[PBEsol against the same mixture] Ba3 Er2 O6 (space group R-3c), compare: mixture: formation energy with respect to competing phases (PBEsol) = 13 meV/atom
[r2SCAN] Bi3 Sr2 Tl3 (space group Fmmm): density = 9.16 g/cm^3, ΔE vs. competing phases = 38 meV/atom, E_coh = 2.57 eV atom⁻¹, DOS(E_F) = 0.42 per eV per atom
[G0W0@HSE06] wurtzite MnO, start: HSE06: E_g (G0W0/HSE06) = 2.63 eV, spin-conserving E_g^dir (G0W0/HSE06) = 2.67 eV, CBM exchange splitting (G0W0, HSE06 starting point) = 0.00 eV, VBM spin splitting (G0W0, HSE06 starting point) = 0.00 eV [measured: MnO (Fm-3m): band gap = 3.6 eV]
[r2SCAN] Ba1 C4 N4 Pt1 (space group Immm): density = 2.83 g/cm^3, ΔE vs. competing phases = 136 meV/atom, E_coh = 5.98 eV atom⁻¹
[PBE] Hf1 Ni9 Ti2 (space group R-3m): V/N = 12.2 Å³ per atom
[HSE06] Ag2RaGeTe4 (space group I222): calculated minimum direct band gap = 0.14 eV
[r²SCAN+rVV10] rocksalt HgO: total magnetic moment per atom = 0.00 μB per atom
[r²SCAN+U] Cr1 O4 W1 (space group C2/m): V/N = 10.5 Å³ per atom
[r2SCAN] As2 Fe4 Na3 P2 (space group I4/mmm): maximum local moment m_max = 2.75 μB, saturation magnetisation μ_0M_s = 0.00 T, absolute spin polarisation at the Fermi level = 0.0 %, energy of the lowest non-ferromagnetic order relative to the ferromagnetic state = -205.9 meV per magnetic atom
[r²SCAN0] Ba1 F4 Mg1 (space group I4_1/a): formation energy = -4.03 eV atom⁻¹
[PBE] Cs2 Mn4 S5 (space group C2/m): V/N = 26.2 Å³ per atom
[HSE06+D3] Ag1 S2 Sb1 (space group Fdd2): calculated energy gap = 0.98 eV [measured: Ag1 S2 Sb1 (phase not stated): band gap = 1.73 eV]
[r²SCAN+U] MgAlCrO4 (space group Imma): maximum local moment m_max = 2.44 μB, saturation magnetisation μ_0M_s = 0.00 T, energy of the lowest non-ferromagnetic order relative to the ferromagnetic state = -15.6 meV per magnetic atom
[r2SCAN] Fe4BeP (space group I422): calculated energy gap = 0.00 eV
[PBEsol+DMFT at 600 K, paramagnetic] Ga2 Mn1 Se4 (space group I-4): maximum root-mean-square z component of the instantaneous local moment in DMFT = 4.81 μB, max. long-lived local moment m_z (DMFT, PM phase) = 4.8 μB, E_g (DMFT, paramagnetic) = 2.0 eV [measured: optical gap = 2.5 eV (at 298 K, from a Tauc plot of absorption, on a single crystal)]
[r²SCAN+rVV10] V6SeS11 (space group Pm): modulus of rigidity = 30 GPa, elastic modulus (E) = 72 GPa
[r2SCAN] K5 Ni2 O6 (space group C2/m): maximum local moment m_max = 1.87 μB, saturation magnetisation μ_0M_s = 0.00 T, energy of the lowest non-ferromagnetic order relative to the ferromagnetic state = -4 meV per magnetic atom
[r2SCAN] Na1 S1 Sb1 Se1 (space group Cc): V/N = 27.2 Å³ per atom
[HSE06] Br3 K6 P1 (space group R-3): calculated minimum direct band gap = 0.86 eV
[r²SCAN+rVV10] S2 Sc2 Se1 (space group Fddd): density = 3.52 g/cm^3, ΔE vs. competing phases = 1 meV/atom, E_coh = 5.59 eV atom⁻¹
[r2SCAN] Bi1 O6 Rh1 Sr2 (space group P2_1/c): V/N = 13.5 Å³ per atom
[PBE] Al6 Pt7 Y4 (space group Im-3m): total magnetic moment per atom = 0.00 μB per atom
[HSE06] TlHgF3 (space group Pm-3m): calculated minimum direct band gap = 5.19 eV
[r²SCAN0] sapphire (Al2O3): formation energy = -3.39 eV atom⁻¹ [measured: formation enthalpy = -399.09 kcal/mol, or -3.4612 eV/atom (corundum (α), 298 K)]